- rhombohedral Sb2Se2Te in R3m, rhombohedral: PBE+D3(BJ) lattice constant a 4.108 Å, lattice constant c 28.58 Å, density 6.309 g/cm³, mean distance to the nearest neighbour 2.909 Å, shortest distance from Se to its first shell of neighbours 2.824 Å, longest distance from Se to its first shell of neighbours 3.007 Å; vs experimental value: a = 4.112, c = 29.495 Å (diffraction)
- PbBiFeTiO6 in Imm2, -1% biaxial strain in the (100) plane: DFT (LDA) theoretical band gap 0.64 eV
- tetragonal MoCo2Al in P4/mmm, tetragonal: DFT-PBE (remark: doubtful: it includes the strain energy of another functional's geometry) formation energy -0.08 eV per atom
- trigonal In2AlSb2As in P3m1, trigonal, (0001) plane strained biaxially by +2.4%, remaining dimensions unchanged: WC theoretical band gap 0.00 eV